Calculated properties

Formula  Space group  Case  Functional  Remark  Highest-frequency Γ mode without LO–TO splitting [cm⁻¹]  expt.
In3GaSe4  P3m1  -  MACE-MPA-0+D3(BJ) (machine-learned potential)  without LO-TO splitting  253  -
magnesium aluminum oxide  Imma  biaxially strained by +2.4% in the (010) plane, cell otherwise fixed  rigid-ion Morse (force field)  without LO-TO splitting  827  unstrained MgAl2O4 (cubic spinel, Fd-3m): highest zone-centre phonon 768 cm⁻¹ (single crystal, confocal Raman)
zirconium nitride chloride  -  atomically thin sheet, both in-plane lattice constants changed by +1.2%  WC  without LO-TO splitting  627  -
HfO2  P-3m1  -  PBE+D3(BJ)  without LO-TO splitting  548  HfO2 (P21/c): highest zone-centre phonon 773 cm⁻¹ (Raman scattering)
ordered Al₀.₅In₀.₅N  Cm  -0.75% (001) biaxial strain  r²SCAN  without LO-TO splitting  719  -
SnIn₂S₂Te₂  I4̄m2  -  PET-MAD-S 1.6 (machine-learned potential)  without LO-TO splitting  270  -
CoTi  Pm3̄m  -  PBEsol  without LO-TO splitting  235  -
Ba₃PbS₄  Pm3̄m  -  MACE-MPA-0 (machine-learned potential)  without LO-TO splitting  170  -
ordered Ta₀.₅Nb₀.₅Bi  Cm  -  PET-OMAD-S (machine-learned potential)  without LO-TO splitting  213  -
Heusler MnNi₂Ge  -  -  PBE  without LO-TO splitting  236  -
MnFe  Pm3̄m  -  LDA  without LO-TO splitting  243  -
In₂GaAlAs₄  P4̄m2  using the In₂GaAlSb₄ cell parameters  PBEsol  without LO-TO splitting  282  -
β-MoSi2  P6222  +2% biaxial strain in the (0001) plane  PBE  without LO-TO splitting  406  unstrained MoSi2 (I4/mmm): highest zone-centre phonon 440 cm⁻¹ (Raman scattering)
HfTa  P4/mmm  -  MACE-MPA-0 (machine-learned potential)  without LO-TO splitting  85  -
CuPt-ordered In2PAs  R3m  +1% uniaxial strain along [0001], other dimensions held  GFN1-xTB (tight binding)  without LO-TO splitting  321  -
rock salt titanium monocarbide  -  -  optB86b-vdW  without LO-TO splitting  526  -
PdPt  P4/mmm  using the PdNi cell parameters  PET-OMat-S (machine-learned potential)  without LO-TO splitting  295  -
NaLaIrO₄  I4mm  -  SevenNet-l3i5 (machine-learned potential)  without LO-TO splitting  618  -
Bi₂FeAlO₆  Fm3̄m  -  PET-OMat-S (machine-learned potential)  without LO-TO splitting  760  -
Al₃PAs₂  Imm2  -  revPBE+D3(BJ)  without LO-TO splitting  443  -
Sc₂InP₃  P6̄m2  -  MACE-MPA-0 (machine-learned potential)  without LO-TO splitting  306  -
HfSSe  P3m1  -3% uniaxial deformation along [0001]  MACE-MPA-0+D3(BJ) (machine-learned potential)  without LO-TO splitting  309  -
In₂BPSb₂  C2/m  -  PET-MAD-S 1.6 (machine-learned potential)  without LO-TO splitting  1021  -
Sr₂CaMoO₆  Fm3̄m  at 1.5 GPa  PBE  without LO-TO splitting  829  -
MoSeTe  P6̄m2  -1% (0001) biaxial strain  rev-vdW-DF2  without LO-TO splitting  334  -
zinc tin nitride  R3m  -  PET-MAD-S 1.6 (machine-learned potential)  without LO-TO splitting  658  -
lithium hexafluoroaurate  R3̄  +0.8% (0001) biaxial strain  PBEsol  without LO-TO splitting  614  -
ordered Hf₀.₂₅Zr₀.₇₅O₂  I4̄2m  at 12 GPa  SevenNet-l3i5+D3(BJ) (machine-learned potential)  without LO-TO splitting  701  -
Pd3NiGeSi3  Pm  -  PET-OMat-S (machine-learned potential)  without LO-TO splitting  373  -
Ge3Hf3N8  C2  -  PET-OMat-S (machine-learned potential)  without LO-TO splitting  831  -
B2 nickel monoaluminide  -  at 1.5 GPa  r²SCAN  without LO-TO splitting  314  -
GeSi₅  Imm2  -  Tersoff (force field)  without LO-TO splitting  531  -